First-principles data

At the PBEsol level, BeHg₂Zn (P2₁, no. 4) (uniaxially strained by -1% along [001]) shows a distance from beryllium to the furthest atom in its first coordination sphere of 2.565 Å and a mean transverse normal strain of 0.245 %.
According to WC, Pt (platinum) has a second-order elastic constant C44 of 76.83 GPa, a VRH Poisson's ratio of 0.394, a speed of sound (longitudinal, polycrystalline) of 4.164 km s⁻¹, an isotropic aggregate VS of 1.743 km s⁻¹ and a ΘD (elastic) of 236.8 K. Experiment gives it a C44 of 76.5 GPa (single crystal, 300 K), a Poisson's ratio of 0.39 (298 K, annealed), a longitudinal speed of sound of 3.96 km/s (polycrystal, 293 K), a transverse speed of sound of 1730 m/s (293 K) and a Debye temperature of 225 K (fcc, 298 K).
According to PBEsol, LiGaO₂ (lithium gallium oxide) (P4₁2₁2, no. 92) (with the lattice vectors of LiInO₂) has a lowest optical-branch frequency at the BZ center (negative for an imaginary mode) of 102.2 1/cm, a direction-averaged optical dielectric constant of 3.243, an orientationally averaged refractive index in the long-wavelength limit of 1.801 and an extraordinary minus ordinary refractive index of -0.051. In experiments on unstrained LiGaO2 (Pna21), the electronic permittivity is 2.931 (along b, ellipsometry) and the refractive index is 1.804 (single crystal, at 410 nm, greatest principal value, x and z indices not resolved).
At the BLYP level, Zr₂GeSiS₂ (P4̄m2, no. 115) shows a V/N of 18.6 A^3/atom.
At the PET-OMat-S (machine-learned potential) level, AuIn₄ (C2/m, no. 12) shows a heat of formation of -0.09 eV per atom.
At the PBE+D3(BJ) level, TeSe₅ (C2, no. 5) (remark: doubtful: it relaxed to a cell whose proportions differ from the given one's by over 8%) shows a V/N of 25.4 A^3/atom.
According to PBE, rock salt lutetium monosulfide has a density of states within about 0.2 eV of the Fermi energy of 0.404 states/eV per atom and an average Fermi velocity of 9.615 10⁵ m/s.
According to PBE, Nb₂O₅ (niobium(V) oxide) (P2/m, no. 10) has a V/N of 14.0 A^3/atom. Experimentally, Nb2O5 (C2/c) has a volume of 11.91 Å³/atom (diffraction).